Calculated properties

TiWC2 (11-20) [R-3m], 9.1 Å thick layer | r²SCAN | calculated energy gap: 0.00 eV
Bi2S3, sheet | r²SCAN | calculated energy gap: 1.40 eV
In2GaAlP3Sb [Pmm2] | GGA-PBEsol | calculated energy gap: 0.27 eV
Zn2Mg3Cd3S5Se3 [Cm] | HSE06@PBE | calculated energy gap: 2.47 eV
Ga3AsSb2 (100) [Imm2], 4.3 Å thick layer | DFT-LDA | calculated energy gap: 1.09 eV
ZrO2 (100) [P42/nmc], 9.0 Å thick layer | GGA-PBE | calculated energy gap: 3.04 eV [measured: bulk ZrO2 (tetragonal, P42/nmc): band gap 5.8 eV]
Sn2S2SeTe [Cm], sheet, 2 layers | rVV10 | calculated energy gap: 0.00 eV
NbTi2Zr2N5 [C2/m] | GGA-PBEsol | calculated energy gap: 0.00 eV
Fe, (110) film, approximately 8 Å thick, with Ru on the outermost Fe sites | DFT-LDA | calculated energy gap: 0.00 eV
NiPtGe (100) [I-4m2], 7.7 Å thick layer | GGA-PBEsol | calculated energy gap: 0.00 eV
Rb2SnF6 [P-3m1], (10-10) surface, 21.4 Å film | GGA-PBE | calculated energy gap: 5.27 eV
B1 NbC (001), 17.9 Å thick layer | RPBE | calculated energy gap: 0.00 eV [measured: bulk NbC (Fm-3m): band gap 0 eV (a metal, no gap)]
AlSb, (11-20) film, approximately 11 Å thick, with P on the outermost Sb sites | HSE | calculated energy gap: 1.94 eV
Al2O3, (0001) film, film thickness ~9 Å | GGA-PBEsol | calculated energy gap: 4.88 eV
SnO2 [P3221], (0001) surface, 10.4 Å film | HSE06@PBE | calculated energy gap: 3.45 eV [measured: bulk SnO2 (rutile, P42/mnm): band gap 3.7 eV (0 K)]
β-InSe [P63/mmc], sheet, 3 layers | HSE06@PBE | calculated energy gap: 1.38 eV [measured: bulk InSe (P63/mmc): band gap 1.34 eV (single crystal, 17 K, optical absorption edge)]
ReHf2WSe8 [Pmm2] | PBE+D3(BJ) | calculated energy gap: 0.00 eV
α-LiFeO2-type InLiO2 (001), 7.0 Å thick layer | GGA-PBE | calculated energy gap: 1.00 eV [measured: bulk InLiO2 (tetragonal, I41/amd): band gap 4.0 eV (powder, UV-vis diffuse reflectance)]
ordered GaAs0.5Sb0.5 (11-20) [R3m], 6.3 Å thick layer | GGA-PBE (remark: doubtful: the gap is so narrow that the bands may be crossed or inverted) | calculated energy gap: 0.09 eV [measured: bulk GaAs0.5Sb0.5 (alloy, F-43m): band gap 0.81 eV]
alpha-Ga2O3 | HSE06@PBE | calculated energy gap: 4.40 eV [measured: band gap 5.1 eV (α, corundum)]
Al4C2Si (11-20) [R-3m], 5.3 Å thick layer | GGA-PBE | calculated energy gap: 0.00 eV
In4P2AsSb [Cm], (010) surface, 4.3 Å film | GGA-PBE | calculated energy gap: 1.65 eV
β-GaInO3 (100), 6.4 Å thick layer | GGA-PBEsol | calculated energy gap: 1.99 eV [measured: bulk GaInO3 (β-Ga2O3 type, C2/m): band gap 3.3 eV (approximate)]
L11 CuPt (10-10), 6.2 Å thick layer | BLYP | calculated energy gap: 0.00 eV
TiGeSi (100) [C2/c], 4.2 Å thick layer | r²SCAN | calculated energy gap: 0.00 eV
ordered Ta0.5Nb0.5N (100) [Imm2], 7.3 Å thick layer | r²SCAN | calculated energy gap: 0.00 eV
BiSbTe3 [R3m], sheet, 1 monolayer | HSE06@PBE | calculated energy gap: 1.22 eV
TiSrO3 [Amm2] | B3LYP | calculated energy gap: 3.78 eV [measured: TiSrO3 (cubic perovskite): band gap 3.25 eV (indirect)]
CdSe, (110) film, approximately 9 Å thick, with S on the outermost Se sites | DFT-LDA | calculated energy gap: 1.16 eV
cubic perovskite MgKF3 [Pm-3m] | HSE | calculated energy gap: 9.13 eV
PbZnMnTi (110) [Pmm2], 9.4 Å thick layer | GGA-PBEsol (remark: doubtful) | calculated energy gap: 0.00 eV
CoCu [P-6m2], (11-20) surface, 3.7 Å film | GGA-PBE | calculated energy gap: 0.00 eV